DFT results

Formula  Symmetry  Case  Method  Remark  Result  lab value
C14H10  P21  at 1.5 GPa  DFT-LDA  -  computed minimum direct energy gap 2.590 eV  -
GaAlBAs3  Cm  -  hybrid DFT (HSE06)  -  computed minimum direct energy gap 1.744 eV; directionally averaged hole effective mass (harmonic mean) 0.209 m₀  -
C18H4F4N4Se4  P-1  -  r2SCAN+D3(BJ)  -  computed minimum direct energy gap 1.555 eV  -
cubic double perovskite Ba2BiTaO6  -  under 5 GPa pressure  N12-SX  -  computed minimum direct energy gap 3.799 eV  Ba2BiTaO6 (R-3): band gap = 3.2 eV (film, 40 nm, optical absorption)
3R-GaSe  -  +1.6% [1-100] uniaxial strain  HSE06+D3  -  computed minimum direct energy gap 1.742 eV; strain energy per atom 1.559 meV/atom; σ_uniaxial (tensile > 0) 1.453 GPa  unstrained GaSe (R3m): band gap = 2.0 eV
Ge2SiN4  I-42d  -1% uniaxial strain along [001]  evGW0@PBEsol  -  computed minimum direct energy gap 4.645 eV; median optical transition energy E_med 10.98 eV  -
Pb5S2SeTe2  I4mm  -  HSEsol  doubtful: the cells may differ in a second way, such as a distortion that only some of them made, so their differences needn't come from the stated change  computed minimum direct energy gap 0.942 eV  -
ordered SrTe0.25Se0.75  P4/mmm  -  GLLB-SC  -  computed minimum direct energy gap 3.869 eV  -
C10H18Br2N4S2Sn  P-1  under 2 GPa pressure  DD-PBE0  -  computed minimum direct energy gap 5.526 eV  -
ordered GeTe0.2Se0.8  C2/m  under 3 GPa pressure  SOGGA  doubtful: the gap is so narrow that the bands may be crossed or inverted  computed minimum direct energy gap 0.227 eV  -
W2TiMoSe8  P3m1  -  hybrid DFT (HSE06)  -  computed minimum direct energy gap 1.327 eV  -
C4H5BrN2O  P-1  at 2 GPa  HSE06+D3(BJ)  -  computed minimum direct energy gap 4.779 eV  -
SrCaMg4Al4N8  P1  +0.75% biaxial strain in the (001) plane  r2SCANh  -  computed minimum direct energy gap 3.718 eV  -
PtS2Cl6  P-1  at 1 GPa  HSE06+D3(BJ)  -  computed minimum direct energy gap 3.093 eV  -
SrCa2Te3  P-3m1  -  hybrid DFT (HSE06)  -  computed minimum direct energy gap 3.375 eV; median optical transition energy E_med 5.846 eV  -
YScO4  Cm  (001)-plane biaxial strain: -0.5%  vdW-DF3-opt1  -  computed minimum direct energy gap 3.638 eV  -
C10H3Br2Cl2IN2  P1  -  r2SCAN+rVV10  -  computed minimum direct energy gap 3.342 eV  -
Ge2N2O  Cmc21  ε = +1.5% along [100], all other strain components zero  hybrid DFT (HSE06)  -  computed minimum direct energy gap 4.423 eV; strain energy per atom 1.729 meV/atom; σ_uniaxial (tensile > 0) 3.042 GPa  -
FeC4O4  Ibam  +2% uniaxial strain along [100]  MS-PBEl  -  computed minimum direct energy gap 2.658 eV  -
CSe2  P42/mnm  -  r2SCAN+D3(BJ)  -  computed minimum direct energy gap 2.480 eV  -
Sn2Pb2GeSTe4  Imm2  -  optB86b-vdW  -  computed minimum direct energy gap 0.736 eV  -
C2H6Zn  P21/c  under 4 GPa pressure  mTASK  -  computed minimum direct energy gap 6.377 eV  -
Au2CdSiS3Te  Cm  -  TPSSh  -  computed minimum direct energy gap 1.392 eV  -
YTaN2O  Fmmm  -  DFT (PBEsol)  -  computed minimum direct energy gap 0.990 eV  YTaN2O (alloy, Pnma): band gap = 2.1 eV (diffuse reflectance)
C7H4F2Se  P21/m  -  r2SCAN+D3(BJ)  -  computed minimum direct energy gap 1.494 eV  -
BiS2  C2/m  +0.8% [001] uniaxial strain  evGW0@r2SCAN  -  computed minimum direct energy gap 1.802 eV  -
Cs2HfI3Cl3  Fmm2  -  DSH  -  computed minimum direct energy gap 4.783 eV  -
Al4ZrTi2O12  R-3  +3% uniaxial strain along [11-20]  LAK  -  computed minimum direct energy gap 3.749 eV  -
Sr2TiPtO6  Fm-3m  -  sX-LDA  -  computed minimum direct energy gap 2.671 eV; median optical transition energy E_med 7.196 eV  -
C2H12F6N6Ti  C2/m  -  HSE06+D3(BJ)  -  computed minimum direct energy gap 4.630 eV  -
CdHg3STe3  Pmm2  at the lattice parameters of ZnHg3STe3  MVS  -  computed minimum direct energy gap 1.073 eV  -
Al2Ti2O7  C2/c  -  hybrid DFT (HSE06)  -  computed minimum direct energy gap 5.453 eV  -